Computed values

Zn2MnSi (Fm-3m, No. 225) (at 12 GPa) was studied in GGA-PBEsol, where its calculated E_gap equals 0.00 eV.
CdZnW2O8 (P2) (+1.6% biaxial strain in the (100) plane, other dimensions held) was studied in PBE0, where its calculated E_gap equals 5.02 eV.
HgBe2SeTe2 (I-4m2) was studied in GGA-PBE, where its calculated E_gap equals 0.67 eV.
Within HSE06@PBE, a 2D form of ordered GaTe0.5Se0.25S0.25 (+2.4% biaxial strain in its plane) is found to have a calculated E_gap of 1.97 eV.
ordered Ge1.5Si1.5N4 (Pm, No. 6) (+1.5% uniaxial strain along [100]) was studied in GGA-PBE, where its calculated E_gap equals 3.02 eV.
LiBeP (P4/nmm, No. 129) (+1.5% biaxial strain in the (001) plane, other dimensions held) was studied in HSE, where its calculated E_gap equals 1.84 eV.
Within GW (G₀W₀@LDA), CdI2-type MgI2 (+1.12% shear strain between [1-100] and [11-20]) is found to have a calculated E_gap of 5.07 eV.
In experiments on unstrained YPtSb (F-43m), the band gap is 0.16 eV (high-temperature resistivity). Within GGA-PBEsol, half-Heusler YPtSb (+2% biaxial strain in the (001) plane) (remark: doubtful: the gap is so narrow that the bands may be crossed or inverted) is found to have a calculated E_gap of 0.04 eV.
Measurements on Si0.5Ge0.5 (alloy, amorphous) find an optical gap of 1.43 eV (film, hydrogenated a-Si,Ge:H, about 50 at.% Ge, magnetron sputtered, Tauc plot). Within HSE06@PBE, wurtzite Si0.5Ge0.5 is found to have a calculated E_gap of 0.96 eV.
When unstrained PbBr2 (Pnma) is measured, the band gap is 4.1 eV (8 K, two-photon excitation spectroscopy). Within GW (G₀W₀@LDA), PbBr2 (Cmce, No. 64) (+0.5% biaxial strain in the (001) plane) is found to have a calculated E_gap of 3.75 eV.
Within GGA-PBEsol, a 2D form of ordered Hf0.5Zr0.5O2 (+2% uniaxial strain in its plane, at right angles to a shortest lattice vector, other dimensions held) is found to have a calculated E_gap of 4.40 eV.
Experimentally, unstrained FeSi (P213) has a band gap of 0.06 eV (electrical transport). Within HSE, epsilon-FeSi (P213) (+1% biaxial strain in the (111) plane) (remark: doubtful: the k-points may have missed a band edge, or a crossing of bands) is found to have a calculated E_gap of 1.44 eV.
Na4AsBr (I4/mmm, No. 139) (-3% biaxial strain in the (001) plane, other dimensions held) was studied in GGA-PBEsol, where its calculated E_gap equals 0.00 eV.
Within GGA-PBE, InGa2P3 (Cmc21, No. 36) (-1% uniaxial strain along [100]) is found to have a calculated E_gap of 1.01 eV.
Within PBEsol0, ordered Sn0.5Ge0.5O2 (Cmmm, No. 65) is found to have a calculated E_gap of 3.44 eV.
BiPbO2 (P63/mmc, No. 194) was studied in TPSS, where its calculated E_gap equals 0.00 eV.
In2GaPAs2 (Imm2, No. 44) was studied in GGA-PBE (remark: doubtful: so small a gap may close between the k-points), where its calculated E_gap equals 0.07 eV.
Si3CO8 (C2/m, No. 12) was studied in HSE06@PBE, where its calculated E_gap equals 5.27 eV.
Within GGA-PBE, ScPb2VO6 (Amm2, No. 38) is found to have a calculated E_gap of 1.89 eV.
Within GGA-PBEsol, ordered CsGeBr1.5I1.5 (Cm, No. 8) (-3.6% biaxial strain in the (001) plane, other dimensions held) is found to have a calculated E_gap of 0.15 eV.
In experiments on In0.8Ga0.2As (alloy, zinc blende, F-43m), the band gap is 0.51 eV (film, 300 K, photoluminescence). Within GGA-PBE, ordered In0.8Ga0.2As (I-4m2, No. 119) is found to have a calculated E_gap of 0.00 eV.
Within GGA-PBE, LaZn2 (Imma, No. 74) (at 2 GPa) is found to have a calculated E_gap of 0.00 eV.
SnHfSi2O8 (C2, No. 5) (on the lattice of SnGeSi2O8) was studied in HSE06@PBE, where its calculated E_gap equals 5.18 eV.
Rb4NCl (C2/m, No. 12) was studied in GGA-PBE, where its calculated E_gap equals 0.00 eV.